{"formula": "MoO₈Ta₃", "sg": "Cm, #8", "case": "at 6 GPa", "xc": "DFT (PBE)", "density of states within about 0.4 eV of the Fermi level [states/eV per atom]": 0.229}
{"formula": "ordered InAs₀.₅P₀.₅", "sg": "P4̄m2, #115", "case": "-1.2% biaxial strain in the (001) plane", "xc": "PET-OMAD-S (machine-learned potential)", "volume [Å³/atom]": 26}
{"formula": "La3Pt2", "sg": "R-3", "case": "on the lattice of La3Rh2", "xc": "LAK", "density of states within about 0.4 eV of the Fermi level [states/eV per atom]": 0.851}
{"formula": "Cd₂Hg₂S₃Se", "sg": "P3m1, #156", "xc": "PET-OMat-S (machine-learned potential)", "shear modulus (Hill average) [GPa]": 16.13, "Young's modulus (Hill average) [GPa]": 43.59, "elastic constant C11 [GPa]": 71.56, "elastic constant C12 [GPa]": 40.82, "elastic constant C13 [GPa]": 33.36, "elastic constant C33 [GPa]": 80.18}
{"formula": "Heusler AlMn₂V", "sg": "Fm3̄m, #225", "xc": "WC", "remark": "doubtful", "density of states within about 0.2 eV of the Fermi level [states/eV per atom]": 0.719, "mean Fermi velocity [10⁵ m/s]": 2.255, "spin polarisation near the Fermi level [%]": -89.54, "largest spin moment on one atom [μB]": 1.312, "measured": "ordered moment 1.5 μB (L21, for Mn, 298 K, neutron powder diffraction)"}
{"formula": "O₂Ti", "sg": "P3₁21, #152", "xc": "DFT-LDA", "volume [Å³/atom]": 19, "measured": "O2Ti (P42/mnm): volume 10.38 Å³/atom (diffraction)"}
{"formula": "GeHf₂O₈Si", "sg": "P3m1, #156", "xc": "HSE06@PBE", "calculated band gap [eV]": 5.5}
{"formula": "ordered Ta₀.₅Nb₀.₅P", "sg": "Imm2, #44", "case": "-1% uniaxial strain along [010]", "xc": "MACE-MPA-0 (machine-learned potential)", "volume [Å³/atom]": 15}
{"formula": "H₆PtRb₂", "sg": "Fm3̄m, #225", "xc": "MACE-MPA-0 (machine-learned potential)", "longitudinal speed of sound in a polycrystal [km/s]": 2.896, "transverse speed of sound in a polycrystal [km/s]": 1.341, "elastic Debye temperature [K]": 175.0}
{"formula": "SSeSn", "sg": "Cm, #8", "case": "+1% biaxial strain in the (001) plane", "xc": "PBE+D3(BJ)", "remark": "doubtful", "hole mass (harmonic mean over directions) [m_e]": 0.432}
{"formula": "gamma′-Ni3Al", "sg": "Pm-3m", "xc": "DFT (PBEsol)", "density of states within about 0.2 eV of the Fermi level [states/eV per atom]": 0.904, "mean Fermi velocity [10⁵ m/s]": 2.379, "spin polarisation near the Fermi level [%]": -39.00, "largest spin moment on one atom [μB]": 0.239, "Drude plasma energy (mean over directions) [eV]": 4.391, "resistivity times mean free path, ρλ (mean over directions) [10⁻¹⁶ Ω m²]": 9.490, "measured": "ordered moment 0.075 μB (cubic Cu3Au type (L1_2), for Ni, magnetisation)"}
{"formula": "ordered PbS₀.₅Se₀.₅", "sg": "P4̄m2, #115", "xc": "HSE06 hybrid DFT", "calculated band gap [eV]": 1.0, "measured": "PbS0.5Se0.5 (alloy, Fm-3m): band gap 0.33 eV (300 K)"}
{"formula": "PtS₄Zr", "case": "2D sheet, +2% uniaxial strain in its plane, at right angles to a shortest lattice vector, other dimensions held", "xc": "DFT-LDA", "ionization potential [eV]": 6.2}
{"formula": "NiSi", "sg": "P6₃/mmc, #194", "xc": "PET-OMat-S (machine-learned potential)", "energy relative to the Pnma structure [meV/atom]": 438.2}
{"formula": "AlN₂Y", "sg": "P4̄m2, #115", "xc": "DFT (PBEsol)", "density [g/cm³]": 4.309, "mean distance to the nearest neighbour [Å]": 2.025, "lattice constant a [Å]": 3.405, "lattice constant c [Å]": 4.783, "mean distance from the Y site to its 4 nearest neighbours [Å]": 2.214}
{"formula": "K2PbO3", "sg": "Cmcm", "xc": "DFT (PBEsol)", "volume [Å³/atom]": 19, "measured": "K2PbO3 (P63/mcm): volume 15.87 Å³/atom (diffraction)"}
{"formula": "TaVO5", "sg": "P21/m", "case": "+1.12% shear strain between [010] and [001]", "xc": "DFT (PBE)", "hole mass (harmonic mean over directions) [m_e]": 2.636, "energy relative to the unstrained cell [meV/atom]": 0.063, "shear stress [GPa]": 0.217}
{"formula": "polar orthorhombic HfO₂", "sg": "Pca2₁, #29", "xc": "CHGNet 0.3.0 (machine-learned potential)", "volume [Å³/atom]": 11, "measured": "HfO2 (P21/c): volume 11.53 Å³/atom (diffraction)"}
{"formula": "V2SiGe", "sg": "Pmmm", "xc": "r2SCAN meta-GGA", "remark": "doubtful", "mean Fermi velocity [10⁵ m/s]": 4.381}
{"formula": "Ir₃Pt", "sg": "Pm3̄m, #221", "case": "on the lattice of Ni3Pt", "xc": "MACE-MPA-0 (machine-learned potential)", "bulk modulus [GPa]": 902}
{"formula": "CaF2-type CoSi₂", "case": "-1% biaxial strain in the (001) plane", "xc": "DFT-LDA", "remark": "without LO-TO splitting", "highest zone-center phonon [cm-1]": 358}
{"formula": "hexagonal InGaO3", "sg": "P63/mmc", "xc": "PET-MAD-S 1.6+D3(BJ) (machine-learned potential)", "lowest optical phonon at the zone centre (negative if imaginary) [cm⁻¹]": 88.79}
{"formula": "Mo2V2S5Se3", "sg": "P3m1", "case": "-0.8% uniaxial strain along [1-100]", "xc": "PBE+D3(BJ)", "lattice constant a [Å]": 3.176, "lattice constant c [Å]": 24.27, "density [g/cm³]": 5.384, "mean distance to the nearest neighbour [Å]": 2.395, "shortest distance from Mo to its first shell of neighbours [Å]": 2.391, "longest distance from Mo to its first shell of neighbours [Å]": 2.523}
{"formula": "ordered Ta₀.₄Nb₀.₆As", "sg": "C2/m, #12", "case": "at 6 GPa", "xc": "WC", "density of states within about 0.2 eV of the Fermi level [states/eV per atom]": 0.576}
{"formula": "Cd3Zn3C2Te2", "sg": "Cmm2", "xc": "DFT (PBE)", "longest distance from Te to its first shell of neighbours [Å]": 2.927}
{"formula": "CoFe₁₄Ni", "sg": "Cmmm, #65", "xc": "EAM (force field)", "remark": "without LO-TO splitting", "highest zone-center phonon [cm-1]": 319}
{"formula": "ordered ZrS₁.₅Se₀.₅", "sg": "P3m1, #156", "xc": "DFT (PBE)", "remark": "doubtful: it includes the strain energy of another functional's geometry", "formation energy [eV/atom]": -1.6}
{"formula": "Cu2CoF4", "sg": "P4122", "xc": "PBE+U", "largest spin moment on one atom [μB]": 2.790}
{"formula": "AlS", "case": "2D sheet, on the lattice of GaS", "xc": "HSE06@PBE", "calculated band gap [eV]": 2.9}
{"formula": "Se", "sg": "Pmma, #51", "case": "-1.2% biaxial strain in the (100) plane", "xc": "r2SCAN+D4", "density of states within about 0.2 eV of the Fermi level [states/eV per atom]": 0.452}
{"formula": "Mo₃S₇SeV", "sg": "P3m1, #156", "xc": "DFT-LDA", "density of states within about 0.4 eV of the Fermi level [states/eV per atom]": 0.224, "largest spin moment on one atom [μB]": 0.001}
{"formula": "CrGeTe₃", "case": "2D sheet", "xc": "r2SCAN meta-GGA", "largest spin moment on one atom [μB]": 2.968}